Computed values

According to r2SCAN, Y5Ge4 in Cmce has a states at the Fermi level per eV per atom of its element (Y 4d) of 0.51, a states at the Fermi level per eV per atom of its element (Ge 4s) of 0.018 and a states at the Fermi level per eV per atom of its element (Ge 4p) of 0.27.

At the r2SCAN level, GeV<sub>4</sub>Se<sub>4</sub>S<sub>4</sub> in F-43m, cubic shows a field gradient Vzz (Ge) of -0.17 ×10²¹ V/m², a field gradient's asymmetry (Ge) of 0.00, a quadrupole coupling size (Ge) of 0.815 MHz, a highest NQR line (Ge) of 0.136 MHz, a field gradient Vzz (V) of 2.73 ×10²¹ V/m² and a field gradient's asymmetry (V) of 0.49.

According to r2SCAN, Rh<sub>2</sub>ZrGa in Fm-3m, cubic has a site moments (Rh) of 0.14 μB.

According to r2SCAN, V-phase Sc<sub>2</sub>AlSi<sub>2</sub> has an interband ε2 (3 eV) of 16 and an interband ε2 (5 eV) of 10.

According to r²SCAN+rVV10, CsGaAl<sub>2</sub>Cl<sub>8</sub> in R-3, rhombohedral has a field gradient Vzz (Cs) of -2.76 ×10²¹ V/m², a field gradient's asymmetry (Cs) of 0.00, a quadrupole coupling size (Cs) of 0.229 MHz, a highest NQR line (Cs) of 0.049 MHz, a field gradient Vzz (Ga) of -0.048 ×10²¹ V/m² and a field gradient's asymmetry (Ga) of 0.00.

At the r2SCAN level, LaAlO<sub>3</sub> in P-1, triclinic shows a bulk modulus of 110 GPa. As measured, LaAlO3 (rhombohedral perovskite, R-3c) has a bulk modulus of 177 GPa (XRD).

At the r²SCAN+rVV10 level, SbAsSe<sub>3</sub> in P2<sub>1</sub>/m, monoclinic shows a nearest neighbours (As–Se) of 2.44 Å and a nearest neighbours (Sb–Se) of 2.57 Å.

At the r2SCAN level, Rh<sub>8</sub>Al in I4/mmm, tetragonal shows a net moment of 0.21 μB/atom.

According to r²SCAN+U, Na2Co(NO3)4 in P21/c has a distance to the next valence band of its spin of 0.00 eV and a distance to the valence top of the other spin of 0.17 eV.

According to r2SCAN, Hf<sub>2</sub>NbRh<sub>5</sub> in Pbam, orthorhombic has a nearest neighbours (Nb–Rh) of 2.60 Å and a nearest neighbours (Hf–Rh) of 2.70 Å.

At the r2SCAN level, Cu<sub>6</sub>IrO<sub>8</sub>Cl in Fm-3m, cubic shows an electron density of states mass of 8.1 m_e, an effective density of conduction states at 300 K of 5.7e+20 per cm³, a distance to the next conduction band of its spin of 0.00 eV, a hole mass of 1.3 m_e, a hole density of states mass of 1.5 m_e and an effective density of valence states at 300 K of 4.8e+19 per cm³.

According to r2SCAN, Sc<sub>8</sub>Ru<sub>2</sub>Sn in Imm2, orthorhombic has a colour CIELAB (L*) of 75, a colour CIELAB (a*) of 0.00, a colour CIELAB (b*) of -2 and a colour CIELAB (C*) of 2.

At the r2SCAN level, TiMn<sub>6</sub>Sn<sub>6</sub> in P6/mmm, hexagonal shows a states at the Fermi level per eV per atom of its element (Ti 3d) of 1.29, a states at the Fermi level per eV per atom of its element (Mn 3d) of 1.20, a states at the Fermi level per eV per atom of its element (Sn 5s) of 0.043 and a states at the Fermi level per eV per atom of its element (Sn 5p) of 0.27.

According to r2SCAN, Ho<sub>2</sub>Fe<sub>2</sub>Si<sub>2</sub>C in C2/m, monoclinic has an elastic constant (C44) of 107 GPa, an elastic constant (C55) of 71.5 GPa, an elastic constant (C66) of 77.6 GPa, an elastic constant (C15) of 18.6 GPa, an elastic constant (C25) of 5.2 GPa and an elastic constant (C35) of -22.8 GPa.

At the r2SCAN level, KLiPbF<sub>4</sub> in P2<sub>1</sub>/m, monoclinic shows a distance to the next valence band of 0.00 eV.

According to HSE06, Ca2SBr2 in R-3m has a calculated least direct gap of 5.37 eV and a calculated band gap with spin-orbit coupling of 4.53 eV.

At the r2SCAN level, NbCaN2 in R-3m shows a plasma frequency of 4.99 eV, a rms Fermi velocity of 5.39 ×10⁵ m/s, a resistivity times mean free path of 11.2 ×10⁻¹⁶ Ω m², a lowest plasma frequency of 3.66 eV, a highest plasma frequency of 5.54 eV and a resistivity times mean free path along best axis of 9.21 ×10⁻¹⁶ Ω m².

According to r2SCAN, HfZrCo<sub>2</sub>Ir<sub>2</sub>Zn<sub>2</sub> in P-4m2, tetragonal has a resistivity times mean free path along worst axis of 43.3 ×10⁻¹⁶ Ω m².

At the r²SCAN+U level, LiBa<sub>4</sub>Np<sub>3</sub>O<sub>12</sub> in R-3, rhombohedral shows a nearest neighbours (Np–O) of 2.01 Å, a nearest neighbours (Li–O) of 2.36 Å and a nearest neighbours (Ba–O) of 2.72 Å.

According to r2SCAN, NaLiPdF<sub>5</sub> in C2/c, monoclinic has a net moment of 0.00 μB/atom.

At the r²SCAN+rVV10 shifted to the HSE06 gap level, C<sub>20</sub>H<sub>16</sub>N<sub>2</sub>O in P-1, triclinic shows a refractive index at 589 nm (at 48° from a) of 1.82, a refractive index at 589 nm (at 27° from b) of 1.93 and a refractive index at 589 nm (at 48° from c) of 2.09.

At the HSE06 level, C10H4O2S4 in P-1 shows a calculated band gap of 1.79 eV.

According to r2SCAN, Mg<sub>4</sub>Pt<sub>3</sub> in R-3m, rhombohedral has an electrons per atom (filled shells, Pt 5d) of 9.5 and a band centre from the Fermi level (filled shells, Pt 5d) of -3.14 eV.

According to r²SCAN+U, Bi4Al7CrO18 in P2 has a nearest neighbours (Al–O) of 1.74 Å, a nearest neighbours (Cr–O) of 1.95 Å and a nearest neighbours (Bi–O) of 2.15 Å.